{"compound": "Ge4H", "system": "two-dimensional (2D) nanosheet, with Br for the outermost H", "method": "DFT (PBE)", "work function [eV]": 5.4}
{"compound": "GePbCSn", "space_group": "R3m", "method": "rev-vdW-DF2", "D(E) averaged from about 0.4 eV below to about 0.4 eV above EF [states/eV per atom]": 0.232}
{"compound": "aluminum nitride", "system": "(11-20) surface, 9.4 Å film", "experiment": "AlN (P63mc): ionisation energy = 9.5 eV (air-exposed epitaxial film, unchanged after sputter and anneal, synchrotron ARUPS)", "method": "DFT (PBEsol)", "ionization potential (IP) [eV]": 5.9}
{"compound": "AlInScN3", "space_group": "P3m1", "method": "SevenNet-0 (machine-learned potential)", "ΔEf [eV atom⁻¹]": -0.9}
{"compound": "Li2AgPb", "space_group": "F-43m", "system": "(110) surface, 7.0 Å film", "method": "DFT-LDA", "work function [eV]": 4.1}
{"compound": "AlGaInAs3", "space_group": "Pmm2", "system": "Zn incorporated on the Al sublattice (site 2 of 2), 12.5% Zn", "method": "DFT (PBEsol)", "length of lattice vector a [Å]": 4.075, "lattice constant b [Å]": 12.32, "lattice parameter c [Å]": 5.834, "average bond length at the dopant site (4 nearest neighbors) [Å]": 2.441, "per-atom volume change ΔV/V0 [%]": -0.219}
{"compound": "InPd2Lu2", "space_group": "P4/mbm", "system": "(100) surface, 11.4 Å film", "method": "optB88-vdW", "work function [eV]": 3.2}
{"compound": "yttrium niobate", "space_group": "P2/c", "system": "(001) surface, 7.9 Å film", "method": "SevenNet-l3i5 (machine-learned potential)", "surface energy [J/m^2]": 0.8}
{"compound": "Ru2VTa", "space_group": "P4/mmm", "method": "PET-MAD-S 1.6 (machine-learned potential)", "remark": "without LO-TO splitting", "highest optical phonon frequency at Γ [cm⁻¹]": 287}
{"compound": "Al2Ga3InN6", "space_group": "P-4m2", "system": "C incorporated on the N sublattice (site 3 of 3), 16.7% C", "method": "DFT (PBEsol)", "theoretical gap between the highest occupied and lowest unoccupied levels [eV]": 0.000}
{"compound": "MgCd2ZnTe4", "space_group": "Cm", "system": "(010) surface, 4.6 Å film", "method": "MACE-MPA-0 (machine-learned potential)", "surface energy [J/m^2]": 0.2}
{"compound": "m-gallium telluride", "system": "neutral vacancy on the Ga sublattice (site 1 of 3), 36-atom cell", "experiment": "undoped GaTe (C2/m): band gap = 1.65 eV (room-temperature photoluminescence peak)", "method": "r2SCAN meta-GGA", "theoretical largest gap near EF [eV]": 0.336, "theoretical gap between the highest occupied and lowest unoccupied levels [eV]": 0.000}